formula & symmetry & theory & cell volume per atom [Å3/atom] & measured \\
\hline
Co & #225 & DFT (PBE) & 10.9 & volume 11.13 Å³/atom (diffraction) \\